Simulation summary

HSE run on LaPdCuGa (R3m) finished: theoretical band gap = 0.0 eV
TPSSh run on AgNCO (P21/m), at 1.5 GPa finished: theoretical band gap = 4.0 eV
HSE12s run on CsNaBr2 (P4/nmm), on the lattice of CsAgBr2 finished: theoretical band gap = 5.3 eV
r²SCAN run on AsTaO4 (No. 115) finished: theoretical band gap = 0.8 eV
HSE run on PdNiInSn (No. 99), -3.6% uniaxial strain parallel to [001] finished: theoretical band gap = 0.0 eV
HSE run on MgCd2Hg2Se5 (I-4m2), -0.8% biaxial strain in the (001) plane finished: theoretical band gap = 1.0 eV
GGA-PBEsol run on Sr2SiS4 (No. 40) finished: theoretical band gap = 3.3 eV [measured: Sr2SiS4 (monoclinic P21/m): band gap 4.35 eV (powder, diffuse reflectance)]
LDA run on ScPb2TaO6 (No. 123) finished: theoretical band gap = 1.9 eV
MS-B86bl run on Co2Al3 (P63/mmc), at 6 GPa finished: theoretical band gap = 0.0 eV
PBE0 run on NaLi5O6 (No. 155) finished: theoretical band gap = 4.7 eV
GGA-PBEsol run on CrNi6P (No. 123) finished: theoretical band gap = 0.0 eV
r²SCAN run on TaW3Si8 (No. 12), shear strain of +2.4% between the [001] and [010] directions finished: theoretical band gap = 0.0 eV
HSE12+SOC run on NbW2Ge2Si4 (Fmm2), -1.5% uniaxial strain along [010] finished: theoretical band gap = 0.0 eV
r²SCAN+D3(BJ) run on AgCu3Zn4 (No. 123), uniaxially strained by +1.5% along [001], zero transverse strain finished: theoretical band gap = 0.0 eV
r²SCAN+D3(BJ) run on Nb2Re2S5Te3 (P3m1), +2% biaxial strain in the (0001) plane finished: theoretical band gap = 0.0 eV
AM05 run on ScPd2Cd (No. 225) finished: theoretical band gap = 0.0 eV